formula  space group  system  functional  remark  result  measured
ordered PtGe0.25Si0.75  Pm  -  r2SCAN meta-GGA  doubtful: it includes the strain energy of another functional's geometry  ΔHf -0.63 eV atom⁻¹  -
CsCl-type TiRu  -  pressurized to 4 GPa  DFT (PBEsol)  -  atomic volume 13.9 Å^3/atom  TiRu (Pm-3m) at ambient pressure: volume = 14.42 Å³/atom (diffraction)
MgTeO  R3  -  PBE+D3(BJ)  -  computed Eg (direct) 0.599 eV  -
L12 Pt3Ga  -  -  DFT (PBEsol)  -  atomic volume 14.7 Å^3/atom  Pt3Ga (P4/mbm): volume = 14.76 Å³/atom (diffraction)
NbW2S5Se  -  sheet, uniaxial strain of +1.5% parallel to the shortest primitive vector  DFT (PBE)  -  computed energy band gap 0.00 eV  -
KClF4  I4/mcm  -  PET-MAD-S 1.6 (machine-learned potential)  -  bulk modulus B0 22 GPa  -
Pb2RuTaO6  P4/mmm  -  DFT (PBEsol)  -  near-Fermi-level density of states (DOS, window half-width ≈ 0.2 eV) 0.312 states/eV per atom; spin polarisation near the Fermi level -37.39 %; maximum local spin moment 0.702 μ_B  -
Ga2AsCl  Pmn21  under biaxial strain of +2% in the (001) plane  HSE06@PBE  -  computed Eg (direct) 1.381 eV  -
defect chalcopyrite ZnIn2Te4  -  -  DFT (PBEsol)  -  lattice parameter a 6.093 angstrom; cell length c 12.28 angstrom; crystallographic density Dx 5.868 g/cm^3; nearest-neighbor distance averaged over all atoms 2.696 angstrom  a = 6.122, c = 12.24 Å (defect chalcopyrite, 298 K), density = 5.83 g/cm³ (defect chalcopyrite)
LaYO3  P3m1  -  HSE03  -  computed Eg (direct) 5.746 eV  -
Ca2TiSiO6  Fm-3m  +1.2% [001] uniaxial strain  PET-OMat-S (machine-learned potential)  -  strain energy 1.190 meV/atom; stress along the uniaxial loading direction (positive for tension) 3.011 GPa  -
BaPd2Bi2  P4/mmm  -  r2SCAN meta-GGA  -  ΔHf -0.57 eV atom⁻¹  -
VS2  -  sheet, -2.4% in-plane biaxial strain  PW91  doubtful  near-Fermi-level density of states (DOS, window half-width ≈ 0.2 eV) 0.779 states/eV per atom; maximum local spin moment 0.019 μ_B; strain energy 12.66 meV/atom  -
Mg5ZnS6  C2/m  +2% uniaxial strain along [100], other dimensions held  HSE06@PBE  -  computed energy band gap 2.76 eV  -
Li2SrTa2Se7  I4/mmm  -  DFT (PBE)  -  near-Fermi-level density of states (DOS, window half-width ≈ 0.4 eV) 0.263 states/eV per atom  -
Nb2Ti2CN3  Cmmm  -  DFT (PBEsol)  -  atomic volume 10.1 Å^3/atom  -
YScInN3  I4mm  -  PET-OMAD-S (machine-learned potential)  -  atomic volume 12.7 Å^3/atom  -
Si  C2/m  -  DFT-LDA  -  atomic volume 20.3 Å^3/atom  Si (Fd-3m): volume = 20.02 Å³/atom (298 K, diffraction)
WSTe  P63mc  -  GW (G0W0@PBE)  -  computed Eg (direct) 1.851 eV  -
ordered PbZr0.5Ti0.5O3  P4/mmm  -  r2SCAN meta-GGA  -  hole conductivity effective mass (directional harmonic mean) 0.473 mₑ  -
Hf2P  P-62m  -1.5% biaxial strain in the (0001) plane  DFT (PBEsol)  -  near-Fermi-level density of states (DOS, window half-width ≈ 0.2 eV) 0.538 states/eV per atom; strain energy 7.017 meV/atom; mean in-plane stress (negative in compression) -4.581 GPa  -
Sr2PbNbO6  P4mm  -  MACE-MPA-0 (machine-learned potential)  -  wavenumber of the lowest-lying optical phonon at the Brillouin zone centre (negative if imaginary) -40.97 cm⁻¹  -
Ti3Si5C8  P-4  -  PET-OMAD-S (machine-learned potential)  without LO-TO splitting  highest-frequency Γ mode without LO–TO splitting 802 cm⁻¹  -
W3Nb3Al2C4  P3m1  -  r2SCAN meta-GGA  -  ΔHf -0.28 eV atom⁻¹  -
Ta2Nb3TiC6  Pm  -3.6% [010] uniaxial strain  r2SCAN meta-GGA  -  atomic volume 10.8 Å^3/atom  -
ordered Sn0.25Si0.75O2  P2/m  +0.75% [001] uniaxial strain  PET-OMAD-S (machine-learned potential)  -  strain energy 0.425 meV/atom; stress along the uniaxial loading direction (positive for tension) 1.984 GPa  -
SnSi2Ge3  P3m1  -  PET-MAD-S 1.6 (machine-learned potential)  -  wavenumber of the lowest-lying optical phonon at the Brillouin zone centre (negative if imaginary) 50.13 cm⁻¹  -
orthorhombic YBa2Cu3O7  -  -  DFT (PBEsol)  doubtful  near-Fermi-level density of states (DOS, window half-width ≈ 0.4 eV) 0.326 states/eV per atom  -
RbBiO2  R-3m  -  PBE0@PBE  -  computed Eg (direct) 3.426 eV  -
ZrSiCSn  -  sheet, on the lattice of PbSiCSn  DFT (PBE)  doubtful  workfunction 4.44 eV  -
Hg3SSeTe  P3m1  -  PBE+D3  without LO-TO splitting  highest-frequency Γ mode without LO–TO splitting 236 cm⁻¹  -
ordered Mg0.25Zn0.75O  Amm2  -  MACE-MPA-0 (machine-learned potential)  -  atomic volume 12.9 Å^3/atom  -